r²SCAN run on SrRhIrGe2 (space group #119) finished: resistivity from phonons at 300 K (in the basal plane) = 23.64 μΩ cm, resistivity from phonons at 300 K (along c) = 10.91 μΩ cm, electron-phonon coupling constant λ = 0.222, electrons' mean free path at 300 K = 13.69 nm
GGA-PBEsol run on Nb2PtAu (space group #123), with the lattice vectors of Nb2PtNi finished: resistivity from phonons at 300 K (in the basal plane) = 8.001 μΩ cm, resistivity from phonons at 300 K (along c) = 10.99 μΩ cm, electron-phonon coupling constant λ = 0.350, electrons' mean free path at 300 K = 10.10 nm
HSE run on Cd6Te5Se (space group #157) finished: formation energy = -0.62 eV/atom
HSE06+D3(BJ) run on InSiTe2S (space group #5) finished: bulk modulus = 36 GPa
r²SCAN run on Ag2PbGeCl6 (space group #146) finished: formation energy = -0.91 eV/atom
PET-OMAD-S (machine-learned potential) run on WMo (space group P21/m) finished: formation energy = 0.00 eV/atom
GGA-PBEsol run on spinel CdAl2O4 finished: static dielectric constant = 9.6
DFT-LDA run on Rb2BiIO6 (space group #225), with the lattice vectors of K2BiIO6 finished: calculated smallest direct gap = 0.739 eV
revM06 run on K4SnGeSe2Te2 (space group #6) finished: calculated band gap = 2.71 eV
GGA-PBEsol run on CaAs2O6 (space group P-31m) (remark: without LO-TO splitting) finished: highest zone-center phonon frequency = 729 cm-1
AM05 run on Hf3ZrV4Ge4 (space group I4mm) (remark: doubtful: it includes the strain energy of another functional's geometry) finished: formation energy = -0.70 eV/atom
PET-OMat-S+D3(BJ) (machine-learned potential) run on cubic SrCl2, +1.2% isotropic strain within the (111) plane finished: volume = 28.4 Å³/atom; vs experiment: unstrained SrCl2 (Fm-3m): volume 28.23 Å³/atom (diffraction)